Computed values

We ran PBEsol on monoclinic Ta₄Ru₅Co [C2/m, #12] and found that its D(E) averaged from about 0.4 eV below to about 0.4 eV above E_F is 0.579 states/eV per atom.
When Ir_{Pt} (site 2 of 2) in TiAl3-type VPt₃ (1 in every 24 substituted) is calculated with LDA (VWN), the D(E) averaged from about 0.4 eV below to about 0.4 eV above E_F is 1.025 states/eV per atom, the M_tot per cell is 0.001 μB and the maximum spin magnetic moment on a single atom is 0.000 μB.
When Ge_{Bi} in monoclinic Sr₄GaBi [C2/c, #15] (1 in every 4 substituted) is calculated with HSE06, the substitutional energy is 1.11 eV.
When Cd_{Al} (3-fold site) in π-phase Mg₃FeAl₉Si₅ (1 in every 18 substituted) is calculated with r2SCAN, the lattice parameter along the a axis is 6.629 Å, the c lattice constant is 7.862 Å, the mean dopant–neighbour distance over the 3 closest atoms is 2.614 Å and the change in average atomic volume is 1.508 %.
We ran HSE06 on C_{P} in triclinic Ba₅Bi₂P [P1̄, #2] (1 in every 4 substituted) and found that its D(E) averaged from about 0.4 eV below to about 0.4 eV above E_F is 0.456 states/eV per atom.
We ran WC on a (100) slab of tetragonal Sr₂Pt₄Si₃ [I4̄m2, #119] (4.1-Å-thick slab) (remark: doubtful: it includes the strain energy of another functional's geometry) and found that its E_surf is 1.30 J/m².
We ran PBEsol+DMFT on a (010) slab of orthorhombic WIrCo₂ [Cmcm, #63] (8.9-Å-thick slab) and found that its largest lasting magnetic moment of any d shell in the paramagnetic regime is 0.370 μB, its max. d-shell μ_inst is 1.514 μB and its mass enhancement m*/m is 1.389.
When a (110) slab of monoclinic Hf₂Zr₂VN₅ [C2/m, #12] (11.9-Å-thick slab) is calculated with r2SCAN (remark: doubtful), the nearest-neighbor distance averaged over all atoms is 2.128 Å, the film thickness measured between the outermost atomic centers is 11.16 Å and the closest atom–atom distance is 1.965 Å.
When NaMnGe2O6 [C2/c] is calculated with HSE06, the lattice parameter along the a axis is 9.859 Å, the unit-cell edge length b is 8.744 Å, the c lattice constant is 5.644 Å and the cell angle beta (conventional cell) is 105.5 degrees. As measured, it has a = 9.859, b = 8.751, c = 5.572 Å (single crystal, 153 K, single-crystal X-ray diffraction, on the paper's own axes).
We ran r2SCAN+D3(BJ) on rhombohedral La₃ZnN [R3̄c, #167] and found that its calculated band gap is 0.00 eV.
We ran HSE06 on tetragonal RhPtAg [P4/nmm, #129] and found that its E_form is -0.03 eV per atom.
We ran PBEsol on the (11-20) surface of MgBeSe2 [P3m1] (7.8 Å film) and found that its E_surf is 0.34 J/m².
We ran r2SCAN on a (100) slab of tetragonal MnAl₃ [P4₂/mnm, #136] (9.3-Å-thick slab) (remark: doubtful) and found that its E_vac − E_F is 3.80 eV.
When a (100) slab of orthorhombic CaAg₂SiSe₄ [I222, #23] (10.6-Å-thick slab) is calculated with rev-vdW-DF2, the electron affinity is 4.80 eV.
We ran r2SCAN on Nb_{V} (site 1 of 2) in orthorhombic V₃Cr₅ [Cmmm, #65] (1 in every 12 substituted) and found that its D(E) averaged from about 0.4 eV below to about 0.4 eV above E_F is 0.758 states/eV per atom.
We ran r2SCAN+SOC on monoclinic Mo₃Ge₄Si₂ [C2/m, #12] and found that its D(E) averaged from about 0.4 eV below to about 0.4 eV above E_F is 0.159 states/eV per atom.